DFT results

- Nb1 Si4 Ta1 Zr4 (space group P4/m): PBEsol heat of formation -0.92 eV/atom
- S1 Se3 Sn3 (space group P21/m), two-dimensional (2D) nanosheet, 1L nanosheet: rVV10 heat of formation -0.30 eV/atom
- hexagonal perovskite Ba5Nb4O15: WC (remark: doubtful: it includes the strain energy of another functional's geometry) heat of formation -3.01 eV/atom
- C1 Ga1 Ta2 (space group R3m): SevenNet-0 (machine-learned potential) heat of formation -0.54 eV/atom
- PdNi2AuIn6 (space group Pm): PET-OMat-S (machine-learned potential) heat of formation -0.21 eV/atom
- Ge1 Pt8 (space group I4/mmm): vdW-DF3-opt2 (remark: doubtful: it includes the strain energy of another functional's geometry) heat of formation -0.09 eV/atom
- Pb1 Si4 (space group Imm2): PET-OMAD-S (machine-learned potential) heat of formation 0.23 eV/atom
- Se1 Te2 (space group R3m), two-dimensional (2D) nanosheet, 1L nanosheet: r²SCAN+D4 heat of formation 0.13 eV/atom
- ordered In0.75Al0.25P (space group R-3m): HSE06 (remark: doubtful: it includes the strain energy of another functional's geometry) heat of formation -0.09 eV/atom
- rock-salt baria (space group Fm-3m): WC (remark: doubtful: it includes the strain energy of another functional's geometry) heat of formation -2.58 eV/atom; vs observed: formation enthalpy -548 kJ/mol (quoted experimental value)
- Nb1 Ru3 (space group I4/mmm): r²SCAN+SOC (remark: doubtful: it includes the strain energy of another functional's geometry) heat of formation -0.09 eV/atom
- TaVCo (space group P4/nbm): r²SCAN+rVV10 heat of formation -0.07 eV/atom
- Al5P2Sb3 (space group Imm2): SCAN+rVV10 (remark: doubtful: it includes the strain energy of another functional's geometry) heat of formation -0.36 eV/atom
- Cu3 Pd3 Pt1 (space group R-3): PBEsol heat of formation -0.08 eV/atom
- Ba2 O7 Si2 Zn1 (space group C2/c): PBEsol heat of formation -2.82 eV/atom
- Cu2 Mo1 Se4 (space group P-42m), two-dimensional (2D) nanosheet, 1L nanosheet: rev-vdW-DF2 heat of formation -0.22 eV/atom